crystal & symmetry & method & result & experiment \\
\hline
CsTaS4 & P21 & HSE06 & computed smallest direct band-gap energy E$_{g}$,dir 2.22 eV; density ρ 3.55 g/cm^3; energy relative to competing phases 77 meV atom⁻¹ & - \\
α-cristobalite SiO$_{2}$ & - & PBE0 & computed smallest direct band-gap energy E$_{g}$,dir 8.17 eV; density ρ 2.19 g/cm^3; energy relative to competing phases -374 meV atom⁻¹ & density = 2.26 g/cm³ (cristobalite, X-ray density, phase in fly ash sintered at 1200 C, X-ray diffraction); SiO2 (P42/mnm): optical gap = 8.75 eV (single crystal, 290 K, optical absorption threshold) \\
BaClF$_{5}$ & P2$_{1}$/m & HSE06 & computed smallest direct band-gap energy E$_{g}$,dir 5.54 eV & - \\
tetragonal PdO & - & HSE06 & computed smallest direct band-gap energy E$_{g}$,dir 0.97 eV; density ρ 8.21 g/cm^3 & band gap = 1.0 eV, density = 8.31 g/cm³ \\
BeB$_{2}$O$_{4}$ & I$\bar{4}$ & HSE06 & computed smallest direct band-gap energy E$_{g}$,dir 9.00 eV & - \\
rock-salt MnO & Fm-3m & HSE06 & computed smallest direct band-gap energy E$_{g}$,dir 3.61 eV; density ρ 5.43 g/cm^3; energy relative to competing phases 27 meV atom⁻¹ & density = 5.39 g/cm³ (single crystal, 298 K) \\
wurtzite BeO & P6$_{3}$mc & HSE06 & computed smallest direct band-gap energy E$_{g}$,dir 9.58 eV & band gap = 10.4 eV \\
TiO$_{2}$-II & - & HSE06 & computed smallest direct band-gap energy E$_{g}$,dir 4.25 eV & TiO2 (anatase, I41/amd): smallest direct gap = 3.5 eV \\
Sr$_{2}$RuH$_{6}$ & Fm$\bar{3}$m & HSE06 & computed smallest direct band-gap energy E$_{g}$,dir 3.69 eV & - \\
Li$_{3}$WO$_{4}$(OH) & P6$_{3}$mc & HSE06 & computed smallest direct band-gap energy E$_{g}$,dir 6.25 eV; computed band gap with SOC 6.19 eV & - \\
Ba$_{2}$InV$_{3}$O$_{11}$ & P2$_{1}$/c & HSE06 & computed smallest direct band-gap energy E$_{g}$,dir 4.77 eV; density ρ 4.57 g/cm^3; energy relative to competing phases 14 meV atom⁻¹ & - \\
Cs$_{2}$SrCdI$_{6}$ & P2$_{1}$/c & HSE06 & computed smallest direct band-gap energy E$_{g}$,dir 3.53 eV & - \\
Zn$_{4}$AsSe$_{2}$I & I$\bar{4}$2m & r2SCANh & computed smallest direct band-gap energy E$_{g}$,dir 2.07 eV; computed band gap with SOC 1.91 eV; density ρ 5.22 g/cm^3; energy relative to competing phases 22 meV atom⁻¹ & - \\
CaB2TeO6 & P-1 & r2SCAN & computed smallest direct band-gap energy E$_{g}$,dir 3.35 eV & - \\
Si2ON2 & Cmc21 & HSE06 & computed smallest direct band-gap energy E$_{g}$,dir 6.68 eV & - \\
Cu$_{2}$CdMn(AsO$_{4}$)$_{2}$ & C2/m & r2SCAN+U & computed smallest direct band-gap energy E$_{g}$,dir 0.84 eV & - \\